Calculated properties

[GGA-PBEsol] Cs3Na3H4F2 (Amm2): electron effective mass = 1.09 mₑ
[r²SCAN] Ga2TeSSe (Cc, monoclinic): volume = 29 Å3/atom
[MACE-MPA-0 (machine-learned potential)] Nb5Mn (Cmmm, orthorhombic) (remark: without LO-TO splitting): top zone-centre optical mode = 244 cm^-1
[vdW-DF2] Ti2SnC (R3m, rhombohedral): D(E) averaged from about 0.2 eV below to about 0.2 eV above EF = 0.487 states/eV per atom, average Fermi velocity = 4.166 10⁵ m/s
[HSE] MgCdZnS3 (P63mc, hexagonal): calculated direct gap Eg,dir = 2.885 eV
[HSE06+D3] α-CO (P213, cubic), at 1 GPa: calculated direct gap Eg,dir = 7.721 eV
[GGA-PBEsol] Nb3AsP2 (P-6m2, hexagonal): B0 = 191 GPa
[GGA-PBEsol] TiV2 (Fd-3m, cubic): volume = 14 Å3/atom
[GGA-PBEsol] Sc3Pd2Ga (P4/mmm): ρ(300 K) = 24 uOhm cm
[PET-MAD-S 1.6 (machine-learned potential)] K2Li4AsSb (Pmm2): lowest Γ-point phonon frequency excluding acoustic modes (imaginary reported as negative) = 76.73 cm^-1
[DFT-LDA] Na4Au2PBi (Amm2, orthorhombic) (remark: without LO-TO splitting): top zone-centre optical mode = 322 cm^-1
[HSE06+D3(BJ)] IBr (P21/c, monoclinic), at 1 GPa (remark: doubtful: it relaxed to a cell whose proportions differ from the given one's by over 8%): lowest Γ-point phonon frequency excluding acoustic modes (imaginary reported as negative) = 21.74 cm^-1
[r²SCAN] Zr3C2 (R3m, rhombohedral): formation energy from the elements = -0.9 eV/atom
[HSE] ordered ZnS0.5Se0.5 (Cm, monoclinic): volume = 22 Å3/atom
[GGA-PBEsol] SrPdCuZn (R3m, rhombohedral) (remark: doubtful): bare c-axis plasma frequency ωp,c = 3.513 eV, out-of-plane (c-axis) ρλ product = 22.94 10⁻¹⁶ Ω m²
[GGA-PBEsol] Na4ZnAs2 (R-3m, rhombohedral): formation energy from the elements = -0.4 eV/atom
[r2SCAN+D4] RbKNa4H6 (C2/m, monoclinic): electron effective mass = 0.67 mₑ
[rVV10] Sn3Se4Te2 (C2/m, monoclinic): formation energy from the elements = -0.2 eV/atom
[DFT-LDA] B2Al2P3As (P3m1, trigonal): lowest Γ-point phonon frequency excluding acoustic modes (imaginary reported as negative) = 79.59 cm^-1
[GGA-PBEsol] Ta3VC2 (Pm, monoclinic), on the lattice of Ta3NbC2: electron-phonon mass enhancement parameter λ = 0.199, electronic mean free path ℓ at 300 K = 10.73 nm
[r²SCAN] SrCaNBr (P63mc): electron effective mass = 0.72 mₑ
[BEEF-vdW] Hg2Zn2Se3Te (Cm, monoclinic), +2.4% biaxial strain in the (001) plane: lowest Γ-point phonon frequency excluding acoustic modes (imaginary reported as negative) = 22.35 cm^-1
[r²SCAN] HfZrSi (Ima2, orthorhombic): D(E) averaged from about 0.4 eV below to about 0.4 eV above EF = 0.429 states/eV per atom, maximum zone-centre vibrational frequency of the computational cell = 342.3 cm^-1, enthalpy of mixing ΔH_mix from the I4/mcm end members Hf2Si and Zr2Si = 4.215 meV/atom
[mBEEF] wurtzite BeSe (P63mc, hexagonal): calculated electronic band gap = 4.0 eV; vs experiment: BeSe (adamantine, F-43m): band gap 4.3 eV (300 K)
[HSE] Ti6AgAu (Pm-3, cubic): B0 = 142 GPa
[r²SCAN] LiFeF6 (R-3): formation energy from the elements = -2.3 eV/atom
[GGA-PBEsol] CdPbC4N4S4 (C2, monoclinic): electron effective mass = 1.16 mₑ
[HISS] NiAs-type SnCu (P63/mmc), +1% biaxial strain in the (0001) plane: volume = 19 Å3/atom; vs experiment: unstrained SnCu (P63/mmc): volume 19.33 Å³/atom (diffraction)
[DFT-LDA] InAl4PSb4 (R3m): volume = 28 Å3/atom
[r2SCAN+D3(BJ)] CaSbO2Cl (P21/m, monoclinic) (remark: without LO-TO splitting): top zone-centre optical mode = 655 cm^-1
[HSE] TiZrMo2Si2 (I4mm): formation energy from the elements = -0.6 eV/atom
[HSE12s] 15R-ZnS: calculated direct gap Eg,dir = 3.603 eV; vs experiment: ZnS (β, F-43m): band gap 3.66 eV